Formula	Space group	Case	experimental value	Method	Remark	Result
InGa3Al4P8	P1	Si substituting for Ga (site 2 of 3), substitution level 1/6	-	DFT-LDA	-	theoretical widest band gap in the vicinity of the Fermi level 1.170 eV; theoretical HOMO-LUMO gap 0.000 eV
Mg2Cd3STe4	Cm	Al substituting for Cd (site 1 of 3), substitution level 1/9	-	GGA-PBEsol	-	theoretical widest band gap in the vicinity of the Fermi level 1.169 eV; theoretical HOMO-LUMO gap 0.000 eV
thortveitite (Sc2Si2O7)	C2/m	H substituting for O (site 3 of 3), 1 in 21	-	r²SCAN	-	theoretical widest band gap in the vicinity of the Fermi level 4.916 eV; theoretical HOMO-LUMO gap 0.085 eV
Al5PAsSb3	R3m	neutral vacant Al site (next to 4 Sb), 40-atom simulation cell	-	HSE	-	theoretical widest band gap in the vicinity of the Fermi level 0.506 eV; theoretical HOMO-LUMO gap 0.000 eV
LiB6C	Amm2	Mg substituting for Li, substitution level 1/8	-	GGA-PBEsol	-	theoretical widest band gap in the vicinity of the Fermi level 1.154 eV; theoretical HOMO-LUMO gap 0.000 eV
ZnAl2O4 spinel	Fd-3m	P substituting for O, 1 in 16	-	r2SCAN+D4	-	theoretical widest band gap in the vicinity of the Fermi level 2.277 eV; theoretical HOMO-LUMO gap 0.000 eV
manganese tungstate	Cmcm	neutral interstitial Mn, 36-atom simulation cell	-	RS-DDH	not the ground state; doubtful	theoretical widest band gap in the vicinity of the Fermi level 1.553 eV
chalcopyrite CuAlSe2	I-42d	-	band gap = 2.65 eV (chalcopyrite, 110 K)	PBEsol+D3(BJ)	-	theoretical widest band gap in the vicinity of the Fermi level 0.932 eV; theoretical HOMO-LUMO gap 0.932 eV
hexagonal YGaO3	P63cm	Au substituting for Ga, 1 in 6	-	DFT-LDA	-	theoretical widest band gap in the vicinity of the Fermi level 1.706 eV; theoretical HOMO-LUMO gap 1.706 eV
tetragonal lanthanum vanadate	-	Nb substituting for vanadium, substitution level 1/6	undoped LaVO4 (monoclinic monazite, P21/c): band gap = 3.5 eV (powder)	DSH	-	theoretical widest band gap in the vicinity of the Fermi level 6.288 eV; theoretical HOMO-LUMO gap 6.288 eV
Al5B2N7	R3m	C substituting for N (site 5 of 7), C doping level: 3.57%	-	HSE	-	theoretical widest band gap in the vicinity of the Fermi level 2.516 eV; theoretical HOMO-LUMO gap 0.000 eV; total spin magnetic moment of the cell 1 Bohr magnetons; maximum spin magnetic moment on a single atom 0.313 Bohr magnetons
CdZn2Te3	C2221	neutral Cd-on-Zn antisite (site 1 of 2), 24-atom simulation cell	-	HSE	-	theoretical widest band gap in the vicinity of the Fermi level 1.926 eV; theoretical HOMO-LUMO gap 1.926 eV